r2SCAN predicts that ZnInGaSe2S2 (C2) has a volume of 24 Å^3/atom.

r²SCAN+U predicts that Na2MnCl4 (Pbam) has a volume of 23 Å^3/atom. Measurements on it find a volume of 22.66 Å³/atom (diffraction).

r2SCAN gives Ba3Ca2Si2N6 (C2/c) a volume of 17 Å^3/atom.

r²SCAN+U predicts that ZnMnTi2O6 (R3) has a volume of 11 Å^3/atom.

r2SCAN predicts that Cu8O7 (Cm) has a volume of 11 Å^3/atom.

r2SCAN predicts that LaP3O9 (C2221) has a volume of 14 Å^3/atom. As measured, it has a volume of 13.90 Å³/atom (diffraction).

r2SCAN gives Ba6Re2ON6 (R-3) a volume of 22 Å^3/atom.

r²SCAN+U gives MoO2F (Cm) a volume of 15 Å^3/atom.

r²SCAN+U predicts that Ba2FeScO6 (Fm-3m) has a volume of 13 Å^3/atom.

r2SCAN gives ErB2C2 (P4/mbm) a volume of 10 Å^3/atom. In experiments on ErB2C2 (P4/mbm), the volume is 9.97 Å³/atom (diffraction).